Simulation summary

crystal  space group  case  method  remark  atomic volume [Å3/atom]  experiment
trigonal LaCu₃Sb₂  P3̄m1  -  r2SCAN meta-GGA  -  20.3  -
B19 VPt  Pmma  -  mBEEF  -  13.7  VPt (P4/mmm): volume = 14.08 Å³/atom (diffraction)
monoclinic Y₂Al₃Si₂  C2/m  -  MACE-MPA-0 (machine-learned potential)  -  19.1  volume = 19.11 Å³/atom (293 K, diffraction)
trigonal Hg₆S₅Se  P31m  -  r2SCAN meta-GGA  -  26.8  -
monoclinic Mg₆S₂Se₃Te  Pm  -  PET-MAD-S 1.6 (machine-learned potential)  -  26.2  -
VRuCoSi3  Pmm2  -  MACE-MPA-0 (machine-learned potential)  -  14.6  -
tetragonal Cu₄Ru₂NiAl₉  P4mm  -  GGA-PBEsol  -  13.2  -
trigonal CoCu₃Al₆  P3m1  -  SevenNet-0 (machine-learned potential)  -  14.5  -
orthorhombic Cd₂MnPN₄  Fmm2  -  HSE06 hybrid DFT  -  12.4  -
PdGeS4  P2/m  -  DFT-LDA  doubtful: it relaxed to a cell whose proportions differ from the given one's by over 8%  17.1  -
V3Co4Si  Pmmm  -  MACE-MPA-0 (machine-learned potential)  doubtful: it relaxed to a cell whose proportions differ from the given one's by over 8%  11.6  -
orthorhombic RhCu₆  Fmmm  -  MACE-MPA-0 (machine-learned potential)  -  12.6  -
orthorhombic Ga₄AlP₂As₃  Imm2  +2.4% equibiaxial strain in (010)  r2SCAN meta-GGA  -  22.5  -
tetragonal Fe₇Si  I4/mmm  -  r2SCAN meta-GGA  doubtful  11.5  -
Sn3Sc2Se6  P-31m  -  r2SCAN meta-GGA  -  27.7  -
tetragonal Ba₂CoPtN  P4/mmm  -  r2SCAN meta-GGA  not the ground state; doubtful  22.6  -
MnNiSb2  P-3m1  -  r2SCAN meta-GGA  not the ground state  19.5  -
LaCoGe3  I4mm  -  PET-OMat-S (machine-learned potential)  -  19.0  volume = 18.67 Å³/atom (diffraction)
tetragonal Ir₅CoAl₄  P4/mmm  +1% equibiaxial strain in (001)  GGA-PBEsol  -  13.3  -
orthorhombic Sc₂Ni₂Zn  Immm  -2.25% equibiaxial strain in (010)  PET-OMAD-S (machine-learned potential)  -  15.0  -
rhombohedral La₂FeHgO₆  R3̄  R3̄ configuration, 57% heteroatomic pairs  PET-OMat-S (machine-learned potential)  -  14.1  -
tetragonal C₄H₈I₄Sn  P4̄2₁c  +0.5% equibiaxial strain in (110)  optPBE-vdW  -  19.7  unstrained C4H8I4Sn (P-421c): volume = 19.25 Å³/atom (298 K, diffraction)
trigonal Re₃Si₂Te₆  P3̄1c  -  PET-OMat-S (machine-learned potential)  -  23.7  -
trigonal ScHf₃C₂Se₂  P3m1  -  r2SCAN meta-GGA  -  15.9  -